Calculated properties

Mn2Fe5Ni (Amm2, #38) by PBEsol => net moment 1.65 μB/atom
Pb2BiVO6 (P4/mmm) by PBEsol (remark: not the ground state) => lattice constant a 4.159 Å, lattice constant c 8.118 Å, density 9.108 g/cm³, mean distance to the nearest neighbour 2.118 Å, shortest distance from Bi to its first shell of neighbours 2.080 Å, longest distance from Bi to its first shell of neighbours 2.268 Å
WTaS4 (P-3m1, #164) by vdW-DF-cx => volume 18.2 Å³/atom
ordered Hf0.5Ti0.5O2 (I-4m2, #119) by LDA => computed band gap 2.27 eV; vs experimental value: Hf0.5Ti0.5O2 (orthorhombic, Pbcn): optical gap 3.42 eV (film, as deposited, indirect allowed transition, XPS Hf:Ti 0.48:0.52, optical absorption)
WGeSi (I4mm, #107) by PBE => volume 14.5 Å³/atom
TaMoSe2Te2 (P-6m2, #187), +3.6% biaxial strain in the (0001) plane by rev-vdW-DF2 => volume 24.7 Å³/atom
Mo3WTe8, sheet by PBE => work function 4.53 eV
SiTi (I-4m2, #119) by LDA (remark: doubtful: it includes the strain energy of another functional's geometry) => energy of formation -0.36 eV/atom; vs experimental value: SiTi (orthorhombic, Pnma): formation enthalpy -39.2 kcal/mol, or -0.85 eV/atom
plattnerite (lead dioxide) by r2SCAN+D3(BJ) => bulk modulus 145 GPa; vs experimental value: bulk modulus 170 GPa
TaMoS4 (P-6m2, #187) by rev-vdW-DF2 => density of states within about 0.2 eV of the Fermi level 0.391 states/eV per atom, shear modulus (Hill average) 35.31 GPa, Young's modulus (Hill average) 89.09 GPa, elastic constant C11 215.5 GPa, elastic constant C12 65.99 GPa, elastic constant C13 11.40 GPa
monoclinic Li2MnO3, -0.8% uniaxial strain along [010] by LDA => longest distance from O to its first shell of neighbours 2.112 Å, mean transverse strain 0.160 %
spinel cadmium aluminate by revPBE => volume 11.1 Å³/atom
ordered W0.75Mo0.25Se2 (Pmm2, #25), -1.5% biaxial strain in the (010) plane by PBE+D3(BJ) => hole mass (harmonic mean over directions) 0.962 m_e, energy relative to the unstrained cell 6.950 meV/atom, mean in-plane stress, positive in tension -3.673 GPa
K2Li8TaNbO10 (P1), -0.8% biaxial strain in the (010) plane by r²SCAN => computed band gap 4.63 eV
lead-tin yellow type I (Pb2SnO4) (P4_2/mbc, #135), at 6 GPa by HSE06@PBE => computed smallest direct gap 2.985 eV
Pb2HfSnO6 (P4/mmm, #123) by PBE => density 9.456 g/cm³, mean distance to the nearest neighbour 2.233 Å, lattice constant a 4.152 Å, lattice constant c 8.228 Å, mean distance from the Sn site to its 6 nearest neighbours 2.066 Å
α-aluminum hydride, -2.4% biaxial strain in the (0001) plane by LDA => mean electron mass 0.31 m_e
ReWS2Se2 (P-6m2, #187), -2% uniaxial strain along [1-100] by LDA => density of states at the Fermi level 0.286 states/eV per atom
ordered Sn0.75Si0.25C (P-43m, #215), -0.5% biaxial strain in the (001) plane by PBEsol => hole mass (harmonic mean over directions) 0.495 m_e, energy relative to the unstrained cell 0.615 meV/atom, mean in-plane stress, positive in tension -1.299 GPa
In3Li5O4 (Pm, #6) by PBEsol => energy of formation -1.26 eV/atom
TiGeO4 (Cmmm, #65) by LAK => computed smallest direct gap 1.835 eV
InAlAsBi (R3m, #160) by B3LYP => computed smallest direct gap 0.355 eV
NbRu3Al2 (Cmmm), +3.6% uniaxial strain along [001], other dimensions held by MACE-MPA-0 (machine-learned potential) => energy relative to the unstrained cell 22.64 meV/atom, uniaxial stress, positive in tension 13.24 GPa
21R-silicon carbide (R3m, #160), +1% uniaxial strain along [0001] by PBEsol => lattice constant a 3.078 Å, lattice constant c 53.42 Å, density 3.190 g/cm³, mean distance to the nearest neighbour 1.889 Å, shortest distance from Si to its first shell of neighbours 1.888 Å, longest distance from Si to its first shell of neighbours 1.908 Å; vs experimental value: unstrained SiC (21R, R3m): a = 3.073, c = 52.78 Å (300 K); unstrained SiC (phase not stated): density 3.22 g/cm³ (true density)
ordered InP0.25As0.5Sb0.25 (Cm, #8), -2.25% biaxial strain in the (001) plane by LAK => computed smallest direct gap 0.294 eV
γ-germanium nitride, +2% uniaxial strain along [110], other dimensions held by LDA => mean electron mass 0.19 m_e
potassium antimonide (K3Sb) (P6_3/mmc, #194) by PBEsol => computed smallest direct gap 0.453 eV; vs experimental value: band gap 1.1 eV (α)
SnSe, sheet, +0.75% biaxial strain in its plane by PBE => electron affinity 3.44 eV
anatase TiO2 (I41/amd) by GW (G₀W₀@PBE) => computed smallest direct gap 3.965 eV; vs experimental value: smallest direct gap 3.98 eV (anatase, experiment quoted from earlier work)
HfRe2 (P6_3/mmc, #194), +1.5% biaxial strain in the (0001) plane, other dimensions held by SevenNet-l3i5 (machine-learned potential) => lowest optical phonon at the zone centre (negative if imaginary) 54.76 cm⁻¹
ordered GaP0.6As0.4 (R3m, #160), -4.5% uniaxial strain along [1-100] by PBE => lattice constant a 3.843 Å, lattice constant c 48.81 Å, density 4.585 g/cm³, mean distance to the nearest neighbour 2.379 Å, shortest distance from P to its first shell of neighbours 2.363 Å, longest distance from P to its first shell of neighbours 2.401 Å
SrMn2As2 (P-3m1) by PBEsol => volume 21.1 Å³/atom